Computed values

Q: What does GGA-PBEsol give for hafnium oxide [Pca21, No. 29]?
A: The mean electron mass is 1.95 electron masses.

Q: What does GGA-PBE give for Ge2Te5V2 [P-3m1, No. 164]?
A: The density of states within about 0.2 eV of the Fermi level is 0.826 states/eV per atom, the spin polarisation near the Fermi level is 94.54 % and the largest spin moment on one atom is 2.100 μB.

Task: estimate the GGA-PBEsol result for the tin hafnium ruthenium oxide Sn2HfRuO6 [Fm-3m, No. 225].
Answer: spin polarisation near the Fermi level -66.87 %

Task: estimate the r²SCAN result for L10 FePt [P4/mmm] (-1% biaxial strain in the (001) plane).
Answer: volume 13.8 Å³ per atom
In experiments on unstrained FePt (P4/mmm), the volume is 13.70 Å³/atom (diffraction).